Calculated properties

## TiMoAl6 in P4/mmm, W substituting for Ti, under -1.2% of biaxial strain in the (001) plane, 1 in 4
GGA-PBE results
remark: doubtful: it includes the strain energy of another functional's geometry
substitution energy: 1.06 eV

## Fe₂MoB₄ in Immm
LDA results
density of states within about 0.2 eV of the Fermi level: 0.560 states/eV per atom
spin polarisation near the Fermi level: -60.01 %
largest spin moment on one atom: 0.697 μB

## Mg2ZnS3 in P-3m1, (11-20) surface, 3.6 Å film
PBE+D3 results
electron affinity: 3.52 eV

## α-quartz SiO2 in P3221, (0001) surface, 7.3 Å film
PBEsol+D3 results
ionization potential: 8.50 eV
experiment: SiO2 (amorphous): ionisation energy = 9.4 eV

## Mo₇WN₈ in Cm, point defect V_Mo⁰ (site 3 of 5), 32-atom cell
SCAN results
density of states within about 0.4 eV of the Fermi level: 0.428 states/eV per atom

## wurtzite InN in P6₃mc
GGA-PBEsol results
volume: 15.4 Å³/atom
experiment: volume = 15.39 Å³/atom (diffraction)

## CuAu₃ in Pm3̄m, point defect V_Au⁰, 32-atom cell
PBE+D4 results
density of states within about 0.4 eV of the Fermi level: 0.288 states/eV per atom

## BiSbSe₂Te in P2/m, two-dimensional (2D) nanosheet, 2 layers
LDA results
cleavage energy: 0.30 J/m2

## BiSnSbTe₄ in R3m
optB88-vdW results
electron effective mass: 0.13 m_e

## SrCa5SnGeO2 in Amm2
GGA-PBEsol results
density: 3.887 g/cm³
mean distance to the nearest neighbour: 2.564 Å
lattice constant a: 4.745 Å
lattice constant b: 9.700 Å
lattice constant c: 9.493 Å
mean distance from Sr to its 2 nearest neighbours: 2.506 Å

## LiScS2 in R-3m, (11-20) surface, 5.5 Å film
GGA-PBEsol results
electron affinity: 3.91 eV

## GaAlIn₂O₆ in Pm
GGA-PBE results
transverse speed of sound in a polycrystal: 3.589 km/s
elastic Debye temperature: 527.7 K

## Al₂GaSb₃(112̄0) in P3m1, 8.8 Å film
GGA-PBE results
electron affinity: 4.00 eV

## W₂Ti(010) in Cmmm, 13.5 Å film
GGA-PBE results
density of states within about 0.2 eV of the Fermi level: 1.063 states/eV per atom

## MoW2S6, neutral S-on-Mo antisite in a sheet, 36-atom cell
HSE results
electron affinity: 4.73 eV

## Cs7RbPb2Cl12 in R32
PET-MAD-S 1.6+D3(BJ) (machine-learned potential) results
transverse speed of sound in a polycrystal: 1.528 km/s
elastic Debye temperature: 152.1 K

## In2TeSe in P3m1, sheet, 3 layers
PBEsol+D3 results
remark: doubtful
ionization potential: 5.39 eV

## RuIrGeSi in P4mm, (110) surface, 4.1 Å film
SevenNet-0 (machine-learned potential) results
surface energy: 1.22 J/m2

## CdZnAl4O8 in C2/m
RPBE results
theoretical band gap: 2.51 eV

## In₂HgS₄ in I4₁/amd
GGA-PBEsol results
lattice constant a: 7.692 Å
lattice constant c: 10.86 Å

## Mg₂SSe in P4̄m2, point defect Sb_Se, 1 in 8
GGA-PBE results
theoretical widest gap near the Fermi level: 1.432 eV
theoretical gap between filled and empty levels: 0.000 eV

## LiC₆ in Cmmm, point defect O_C, 1 in 24
PBE+D3 results
density of states within about 0.4 eV of the Fermi level: 0.109 states/eV per atom

## ZnCuSe₂ in R3m
r²SCAN results
density of states within about 0.4 eV of the Fermi level: 0.484 states/eV per atom

## SnGe2O6 in C2/c
r²SCAN results
mean distance from Sn to its 6 nearest neighbours: 2.076 Å